1. In5AlP6 (space group P-4m2), uniaxially strained by +2.4% along [001]: GFN1-xTB (tight binding) volume 25.7 Å3/atom
2. ZrMoN2 (space group P-3m1), +0.5% biaxial strain parallel to (11-20): PBE volume 11.2 Å3/atom
3. cubic BaTiO3 (space group Pm-3m), +3% biaxial strain in the (110) plane: PBEsol volume 13.2 Å3/atom; vs expt.: unstrained BaTiO3 (Pm-3m): volume = 12.86 Å³/atom (diffraction)
4. ordered Sn0.5Si0.5O2 (space group Cmmm): LDA volume 9.7 Å3/atom
5. TaTi2VSi4 (space group Pmmm), -3.6% biaxial strain in the (001) plane: PBE volume 14.1 Å3/atom
6. Sn8S3Se3Te2 (space group Pm), +3% uniaxial strain along [100]: rev-vdW-DF2 volume 28.2 Å3/atom
7. ordered Ga0.6Al0.4Sb (space group R3m), under 6 GPa: PET-OMat-S+D3(BJ) (machine-learned potential) volume 26.4 Å3/atom
8. Pb3SnSe4 (space group P4/mmm), +0.8% uniaxial strain along [110]: PBE volume 29.7 Å3/atom
9. BeZnO2 (space group Pmn2_1), -1% biaxial strain parallel to (001): PBE volume 9.3 Å3/atom
10. Ga3Al3As5P (space group P3m1): PBEsol volume 22.7 Å3/atom
11. ordered CoGe0.5Si0.5 (space group P2_1): MACE-MPA-0 (machine-learned potential) volume 11.5 Å3/atom
12. SrTiO3 (space group Amm2), at 3 GPa: PBEsol volume 11.6 Å3/atom; vs expt.: SrTiO3 (Pm-3m) at ambient pressure: volume = 11.85 Å³/atom (diffraction)
13. GeSi5 (space group P3m1), under 3 GPa: Tersoff (force field) volume 19.8 Å3/atom
14. BeMg3Hg3S7 (space group R3m), +0.5% biaxial strain parallel to (0001): PET-OMAD-S (machine-learned potential) volume 22.6 Å3/atom
15. Sn (space group Ia-3): GFN1-xTB (tight binding) volume 30.0 Å3/atom; vs expt.: Sn (I41/amd): volume = 27.05 Å³/atom (diffraction)
16. TaNbCN (space group R3m): PET-OMat-S (machine-learned potential) volume 11.2 Å3/atom
17. InBi (space group R-3m): LDA volume 28.2 Å3/atom; vs expt.: InBi (P4/nmm): volume = 29.88 Å³/atom (diffraction)
18. Zn2PH (space group P-6m2), under 6 GPa: CHGNet 0.3.0 (machine-learned potential) volume 15.1 Å3/atom
19. Ti3NbO8 (space group P2/m): PBE volume 11.0 Å3/atom
20. ordered Sn0.25Si0.75 (space group R3m): GFN1-xTB (tight binding) volume 24.1 Å3/atom
21. ZrTaCoSi2 (space group I-4m2), -3% biaxial strain parallel to (001): PET-OMat-S (machine-learned potential) volume 15.2 Å3/atom
22. ordered Cd0.5Zn0.5Se0.5Te0.25S0.25 (space group P3): Stillinger-Weber (force field) volume 25.8 Å3/atom
23. wurtzite GaSb (space group P6_3mc), -0.5% biaxial strain parallel to (0001): PET-OMAD-S+D3(BJ) (machine-learned potential) volume 27.2 Å3/atom
24. ZrSiS (space group P4/nmm), +0.8% biaxial strain in the (110) plane: PET-MAD-S 1.6 (machine-learned potential) volume 17.3 Å3/atom; vs expt.: unstrained ZrSiS (P4/nmm): volume = 16.86 Å³/atom (diffraction)
25. w-BN, uniaxially strained by +2.4% along [1-100]: GFN1-xTB (tight binding) volume 6.0 Å3/atom; vs expt.: unstrained BN (F-43m): volume = 5.91 Å³/atom (diffraction)
26. 4H-ZnS: PBE volume 20.2 Å3/atom; vs expt.: volume = 19.81 Å³/atom (4-layer polytype, diffraction)
27. Fe2Co (space group Fmmm), +1.5% biaxial strain in the (010) plane: PET-OMat-S (machine-learned potential) volume 11.7 Å3/atom
28. ordered LiBaP0.5As0.5 (space group Pmm2): PBE volume 26.6 Å3/atom
29. SnSi4C5 (space group I-4m2): MACE-MPA-0+D3(BJ) (machine-learned potential) volume 11.3 Å3/atom
30. CaCd2P2 (space group P-3m1): MACE-MPA-0 (machine-learned potential) volume 23.0 Å3/atom; vs expt.: volume = 22.28 Å³/atom (diffraction)
31. Cs2RuCl6 (space group Fm-3m): CHGNet 0.3.0 (machine-learned potential) volume 32.7 Å3/atom
32. Cd2NF (space group P-3m1): r²SCAN volume 14.7 Å3/atom